First-principles data

formula	space group	system	method	remark	cell volume per atom [A^3/atom]	experiment
marcasite-type ruthenium diarsenide	-	at 4 GPa	GGA-PBEsol	-	16.2	RuAs2 (Pnnm) at ambient pressure: volume = 16.61 Å³/atom (diffraction)
wurtzite AlN	P63mc	+2.4% uniaxial strain along [1-100]	r²SCAN	-	10.5	unstrained AlN (P63mc): volume = 10.43 Å³/atom (diffraction)
lead titanate	P4mm	+1.5% biaxial strain in the (001) plane	GGA-PBE	doubtful: it relaxed to a cell whose proportions differ from the given one's by over 8%	14.0	unstrained PbTiO3 (P4mm): volume = 12.66 Å³/atom (90 K, diffraction)
Li3Ag	Pm-3m	-	GGA-PBEsol	-	16.2	-
CTiZr	R3m	-	SevenNet-l3i5 (machine-learned potential)	-	15.6	-
ordered Mo0.5W0.5C	Pmm2	1 + 1 superlattice	GGA-PBEsol	-	10.2	-
InAl2PAs2	I-4m2	+1.5% biaxial strain in the (001) plane	PET-OMat-S (machine-learned potential)	-	24.7	-
NaCl-type tin antimonide	-	-	LDA	-	27.6	volume = 28.79 Å³/atom (diffraction)
rock salt sodium iodide	-	at 0.5 GPa	GGA-PBE	-	33.8	NaI (Fm-3m) at ambient pressure: volume = 33.90 Å³/atom (diffraction)
sphalerite zinc telluride	-	-0.5% biaxial strain in the (001) plane	GGA-PBEsol	-	27.8	unstrained ZnTe (F-43m): volume = 28.08 Å³/atom (diffraction)
ordered Sr0.5Ca0.5Te	P4/mmm	-	revPBE+D3(BJ)	-	33.2	-
vacancy-ordered double perovskite cesium hafnium iodide	-	-	GGA-PBEsol	-	42.5	volume = 43.46 Å³/atom (diffraction)
carbon	Fd-3m	at 5 GPa	GGA-PBEsol	-	5.5	C (Fd-3m) at ambient pressure: volume = 5.67 Å³/atom (323 K, diffraction)
AsGaP2Sb2	I-4m2	-	PET-MAD-S 1.6 (machine-learned potential)	-	26.3	-
AlB2N2P	I-4m2	-	PET-MAD-S 1.6 (machine-learned potential)	-	9.4	-
CaF2-type nickel disilicide	-	-2.25% uniaxial strain along [001]	GFN1-xTB (tight binding)	-	15.0	unstrained NiSi2 (Fm-3m): volume = 13.17 Å³/atom (diffraction)
AlCuNi	P3m1	-	LDA	-	11.6	-
ordered Al0.25In0.75N	P-43m	-	GGA-PBEsol	-	14.1	-
rutile rhodium dioxide	-	at 1.5 GPa	GGA-PBE	-	10.5	-
Mo3Ti	P4/mmm	-	r²SCAN	-	15.6	-
C4Nb3Zr	Pm-3m	-	GGA-PBEsol	-	11.4	-
AlRu2W	Fm-3m	-	LDA	-	13.7	-
LaBi3	Pm-3m	-	GGA-PBEsol	-	30.1	-
BRh3Sc	Pm-3m	-	PET-OMat-S (machine-learned potential)	-	14.0	volume = 13.56 Å³/atom (diffraction)
Lu	P63/mmc	-	r²SCAN	-	29.0	volume = 29.50 Å³/atom (diffraction)
AlB2-type yttrium diboride	-	at 12 GPa	PET-OMAD-S (machine-learned potential)	-	11.0	YB2 (P6/mmm) at ambient pressure: volume = 11.98 Å³/atom (diffraction)
B2 CuSc	Pm-3m	-	GGA-PBEsol	-	16.5	volume = 17.26 Å³/atom (diffraction)
germanium disulfide-II	-	-	rSCAN	-	24.0	volume = 22.88 Å³/atom (diffraction)
boron antimonide	F-43m	-	GGA-PBE	-	18.3	-
3R-copper gallium oxide	-	+1% biaxial strain in the (0001) plane	GGA-PBEsol	-	11.1	unstrained CuGaO2 (R-3m): volume = 11.32 Å³/atom (diffraction)
Ca3NSb	Pm-3m	-	LDA	-	21.4	volume = 22.87 Å³/atom (diffraction)
zinc blende ZnSe	F-43m	-	LAK	-	23.9	volume = 22.76 Å³/atom (diffraction)